Calculated properties

crystal, symmetry, case, functional, remark, result, experimental value
Ru3Rh, P-6m2, -1.5% biaxial strain in the (0001) plane, r2SCAN, -, "near-Fermi-level density of states (DOS, window half-width ≈ 0.2 eV) 0.816 states/eV per atom; mean carrier speed at the Fermi energy 5.701 10⁵ m/s; ΔE vs. the undeformed cell 12.40 meV/atom; mean biaxial stress (tension positive) -10.58 GPa", -
Lu2O2S, P-3m1, on the lattice of La2O2S, PBE, doubtful, direction-averaged hole mass mh (harmonic mean) 1.107 m_0, -
sudburyite (PdSb), P63/mmc, at 1 GPa, WC, -, "near-Fermi-level density of states (DOS, window half-width ≈ 0.2 eV) 0.457 states/eV per atom; mean carrier speed at the Fermi energy 7.607 10⁵ m/s", -
CdZnSSe, "P3m1, #156", fixed HgZnSSe cell, PBEsol, -, C33 107.1 GPa; C44 18.66 GPa; ν (Hill average) 0.333; longitudinal wave velocity of the polycrystalline aggregate 4.201 km s⁻¹; transverse sound velocity vt of the polycrystalline aggregate 2.101 km s⁻¹; Debye characteristic temperature from elastic data 243.5 K, -
zinc telluride, "P6422, #181", -, PBE, -, calculated band-gap energy 0.28 eV, ZnTe (F-43m): band gap 2.39 eV (2 K)
ruthenium palladium silicide (RuPdSi4), "R-3m, #166", -, PET-OMat-S (machine-learned potential), without LO-TO splitting, highest Γ-point phonon frequency 340 cm⁻¹, -
Zr-Co-Au-In compound Zr2CoAuIn, "Cmmm, #65", -, PBEsol, -, cell volume per atom 18.2 Å³ per atom, -
SrSnNbTiO6, "F-43m, #216", -, PBE, -, crystallographic density Dx 5.727 g/cm³; ⟨dNN⟩ 2.162 Å; length of lattice vector a 8.010 Å; mean Nb-site bond distance (CN = 6) 2.014 Å, -
chalcopyrite MgSiAs2, I-42d, -, PET-OMat-S (machine-learned potential), -, cell volume per atom 24.1 Å³ per atom, -
lithium platinum oxide (Li2PtO2), "Immm, #71", fixed Li2NiO2 cell, PBEsol, -, shear modulus (VRH average) 51.93 GPa; aggregate Young's modulus Y (VRH) 140.4 GPa; ν (Hill average) 0.352; longitudinal wave velocity of the polycrystalline aggregate 5.099 km s⁻¹; transverse sound velocity vt of the polycrystalline aggregate 2.437 km s⁻¹, -
MnTaP2, P-3m1, -, PW91, -, "near-Fermi-level density of states (DOS, window half-width ≈ 0.2 eV) 0.554 states/eV per atom; mean carrier speed at the Fermi energy 3.204 10⁵ m/s; spin polarisation near the Fermi level -12.50 %; max. atomic spin moment ms 1.979 Bohr magnetons", -
MgPbZrHfO6, "I-4, #82", -, HSE06@PBE, -, calculated direct band gap 4.597 eV, -